{"formula": "zinc metasilicate", "sg": "R32, rhombohedral", "case": "uniaxially strained by +2.4% along [0001]", "xc": "LDA", "cell volume per atom [Å^3/atom]": 8.8, "measured": "unstrained ZnSiO3 (C2/c): volume = 11.05 Å³/atom (diffraction)"}
{"formula": "TaSi", "sg": "Cmmm, orthorhombic", "xc": "PBEsol", "electronic DOS in a window of about ±0.2 eV centered on the Fermi energy [states/eV per atom]": 0.407, "Fermi-surface average of v_F [10⁵ m/s]": 8.332}
{"formula": "W3MoO12", "sg": "P4mm", "xc": "PBE", "remark": "doubtful", "average electron effective mass [m_0]": 0.23}
{"formula": "Bi2Hg3S2Cl8", "sg": "C2/m, monoclinic", "case": "(001) in-plane biaxial strain of -3%, no out-of-plane cell relaxation", "xc": "r²SCAN+D3(BJ)", "mean nearest-neighbour (NN) spacing [angstrom]": 2.576, "minimum distance from Bi to its nearest neighbors [angstrom]": 2.613, "distance from Bi to its farthest first-shell neighbor [angstrom]": 2.985}
{"formula": "zinc-blende GaBi", "sg": "F-43m", "xc": "PBEsol", "lattice constant a [angstrom]": 6.332, "ρ [g cm⁻³]": 7.292, "mean nearest-neighbour (NN) spacing [angstrom]": 2.742}
{"formula": "Hf5CN4", "sg": "R-3m, rhombohedral", "case": "biaxial ε_∥ = -1.2%, (0001) plane", "xc": "WC", "electronic DOS in a window of about ±0.2 eV centered on the Fermi energy [states/eV per atom]": 0.288}
{"formula": "NbTa2TiC4", "sg": "R3m, rhombohedral", "case": "(0001) in-plane biaxial strain of +2%, no out-of-plane cell relaxation", "xc": "PBEsol", "electronic DOS in a window of about ±0.2 eV centered on the Fermi energy [states/eV per atom]": 0.330, "ΔE vs. the undeformed cell [meV/atom]": 19.35, "average in-plane stress (tensile positive) [GPa]": 13.95}
{"formula": "SnNiCuAg", "sg": "F-43m, cubic", "case": "biaxial ε_∥ = +1%, (001) plane", "xc": "PBE", "ρ [g cm⁻³]": 9.379, "mean nearest-neighbour (NN) spacing [angstrom]": 2.717, "minimum distance from Ni to its nearest neighbors [angstrom]": 2.717, "distance from Ni to its farthest first-shell neighbor [angstrom]": 2.717}
{"formula": "Pb3GeSn2", "sg": "Imm2", "xc": "SevenNet-0 (machine-learned potential)", "remark": "doubtful: it relaxed to a cell whose proportions differ from the given one's by over 8%", "cell volume per atom [Å^3/atom]": 38.0}
{"formula": "theta-alumina", "sg": "C2/m, monoclinic", "case": "biaxial ε_∥ = +0.5%, (001) plane", "xc": "PET-OMAD-S (machine-learned potential)", "cell volume per atom [Å^3/atom]": 9.5, "measured": "unstrained Al2O3 (C2/m): volume = 9.37 Å³/atom (diffraction)"}
{"formula": "InAlO3", "sg": "R3c", "xc": "r2SCAN", "computed energy band gap [eV]": 2.89}
{"formula": "Li2Na3F5", "sg": "I4/mmm, tetragonal", "xc": "PBE", "formation energy per atom [eV/atom]": -2.76}
{"formula": "Co2Ba4Li3P6", "sg": "Cmcm, orthorhombic", "xc": "PBE", "lattice constant a [angstrom]": 4.318, "unit-cell parameter b [angstrom]": 18.97, "cell length c [angstrom]": 17.43}
{"formula": "TlFe3Te3", "sg": "P63/m, hexagonal", "case": "uniaxially strained by +1% along [0001]", "xc": "PBEsol", "net magnetic moment μ [μ_B/atom]": 0.87}
{"formula": "NbHfP2", "sg": "P-3m1, trigonal", "case": "25% unlike-species pairs, P-3m1 ordering", "xc": "PBE", "remark": "doubtful: it includes the strain energy of another functional's geometry", "E − E(P-6m2 ordering) [meV/atom]": 10.72}
{"formula": "MgZn3Se4", "sg": "Pmm2", "xc": "PBE+D3(BJ)", "bulk modulus B [GPa]": 55}